At the r²SCAN level, FeRh2Al3 [P4/mmm] shows a formation enthalpy of -0.84 eV/atom.
At the r²SCAN level, Zn2Cr4CO [P-3m1, trigonal] (remark: not the ground state; doubtful) shows a lowest zone-center optical phonon frequency (negative if imaginary) of 84.41 cm⁻¹.
According to BEEF-vdW, SnZrHf2S8 [C2/m, monoclinic] (remark: doubtful: it includes the strain energy of another functional's geometry) has a formation enthalpy of -1.28 eV/atom.
According to GGA-PBEsol, CaSr2BaS4 [Cmmm, orthorhombic] has a hole conductivity effective mass (directional harmonic mean) of 0.503 m_0.
At the evGW@r²SCAN level, SnTeS4 [P2/m, monoclinic] (shear strain of +3% between the [100] and [010] directions) shows a calculated minimum direct energy gap of 1.897 eV.
At the HSE level, Mg2SrAs2O8 [R-3, rhombohedral] shows a formation enthalpy of -2.21 eV/atom.
At the PET-OMat-S (machine-learned potential) level, ScK2H5 [P4/mmm, tetragonal] (remark: without LO-TO splitting) shows an ω_max(Γ) of 1558 cm⁻¹.
According to r²SCAN, CoNbTi2Si4 [Pmmm, orthorhombic] has a ρ of 5.391 g/cc, a mean nearest-neighbor separation of 2.493 Å, a unit-cell parameter a of 3.573 Å, a cell parameter along the b axis of 4.307 Å, a c-axis lattice parameter of 7.204 Å and a Co-site bond length averaged over the 12 nearest neighbours of 2.657 Å.
At the HSE level, Mn4P2O9 [Pnma] shows a calculated VBM–CBM gap of 3.11 eV.
According to GGA-PBEsol, V5Ge3 [P6_3/mcm, hexagonal] (uniaxial strain ε = +2% along [1-100]) (remark: doubtful: this method may have relaxed the cell to another structure than the given one) has a volume of 13.7 Å3/atom. Measurements on unstrained V5Ge3 (P63/mcm) find a volume of 14.23 Å³/atom (diffraction).
At the GGA-PBEsol level, Al2RuIr2MnZr2 [P-4m2, tetragonal] shows a calculated VBM–CBM gap of 0.00 eV.
At the MACE-MPA-0 (machine-learned potential) level, Zn3Cu2PdHf3 [P-62m, hexagonal] shows a lowest zone-center optical phonon frequency (negative if imaginary) of 69.20 cm⁻¹.